First-principles data

Experimentally, B (R-3m) has a volume of 7.32 Å³/atom (diffraction). With hybrid DFT (HSE06), we obtain for B (Pnnm) a mean atomic volume of 6.9 Å³/atom.